Cd3SSeTe (space group Imm2) ((001)-plane biaxial strain: -1%) was studied in HSE06@PBE, where its theoretical band gap equals 1.1 eV.
Within r²SCAN, a two-dimensional (2D) nanosheet of In3GaSe3S (strained +0.75% along both in-plane axes) is found to have a theoretical band gap of 1.7 eV.
Within HSE06, Hf2ZrTiS8 (space group P2/m) ([010] axis strained uniaxially by +4.5%) is found to have a theoretical band gap of 1.1 eV.
Within RPBE, Pt6PbSb (space group P4/mmm) ([110] axis strained uniaxially by +1.5%) is found to have a theoretical band gap of 0.0 eV.
Within HSE06@PBE, Ca4AsSbO (space group I4mm) is found to have a theoretical band gap of 2.0 eV.
Within HSE06@PBE, 2H-silver gallium oxide ((0001)-plane biaxial strain: -3.6%) is found to have a theoretical band gap of 1.8 eV. When unstrained AgGaO2 (3-layer polytype, R-3m) is measured, the band gap is 2.5 eV (powder, diffuse reflectance).
Within HSE06@PBE, InGa2P3 (space group R3) is found to have a theoretical band gap of 1.5 eV.
cubic BaTiO3 (space group Pm-3m) (+1.5% biaxial strain in the (001) plane) was studied in GW (G₀W₀@LDA), where its theoretical band gap equals 3.0 eV. Measurements on unstrained BaTiO3 (Pm-3m) find a band gap of 3.41 eV (thermal gap from high-temperature equilibrium conductivity (above 600 C), conductivity minimum vs PO2).
Ge5Se2Te3 (space group R-3m) was studied in GGA-PBEsol (remark: doubtful: the gap is so narrow that the bands may be crossed or inverted), where its theoretical band gap equals 0.1 eV.
wurtzite aluminum antimonide was studied in HSE06, where its theoretical band gap equals 1.6 eV. As measured, AlSb (F-43m) has a band gap of 1.58 eV (indirect).
HfZrSSe3 (space group P3m1) was studied in optB88-vdW, where its theoretical band gap equals 0.5 eV.
LaSi2TaO8 (space group I-4m2) was studied in HSE03, where its theoretical band gap equals 4.4 eV.
delafossite AgTaN2 ((0001)-plane biaxial strain: +2%) was studied in mBJ, where its theoretical band gap equals 1.7 eV.
Ge3Si (space group R3m) (-2.25% biaxial strain in the (0001) plane) was studied in GGA-PBEsol (remark: doubtful: the gap is so narrow that the bands may be crossed or inverted), where its theoretical band gap equals 0.1 eV.
YLuAl2O6 (space group I-42m) was studied in r²SCAN, where its theoretical band gap equals 4.4 eV.
Within GGA-PBEsol, Ti4C3N (space group R-3m) ((0001)-plane biaxial strain: -0.75%) is found to have a theoretical band gap of 0.0 eV.
spinel Y2CdS4 (space group Fd-3m) ((001)-plane biaxial strain: +3%) was studied in PBE0, where its theoretical band gap equals 2.8 eV.
CoNi3Ge2Si2 (space group P4mm) ([001] axis strained uniaxially by -1.6%) was studied in GGA-PBEsol, where its theoretical band gap equals 0.0 eV.
Within GGA-PBEsol, Sr2HgB2O6 (space group R-3m) (biaxially strained by -3% in the (0001) plane, cell otherwise fixed) is found to have a theoretical band gap of 1.7 eV.
4H-silicon carbide ((0001)-plane biaxial strain: -2.4%) was studied in HSE06@PBE, where its theoretical band gap equals 3.0 eV. In experiments on unstrained SiC (4H, P63mc), the band gap is 3.3 eV.
Li2HfWO6 (space group R3) ([0001] axis strained uniaxially by -4.5%) was studied in HSE06@PBE, where its theoretical band gap equals 4.9 eV.
Within GGA-PBE, Fe4CoPd (space group Pm) is found to have a theoretical band gap of 0.0 eV.
MgGa2Se4 (magnesium gallium selenide) (space group I-42m) (lattice fixed to that of MnGa2Se4) was studied in GGA-PBE, where its theoretical band gap equals 1.1 eV. Experimentally, unstrained MgGa2Se4 (defect chalcopyrite-like, tetragonal, I-4) has a band gap of 2.96 eV (powder, 300 K, UV-Vis-NIR diffuse reflectance).
Within WC, RbLaS2 (space group R-3m) is found to have a theoretical band gap of 2.5 eV. As measured, RbLaS2 (R-3m) has a band gap of 3.84 eV (doped, band edge in photoluminescence excitation).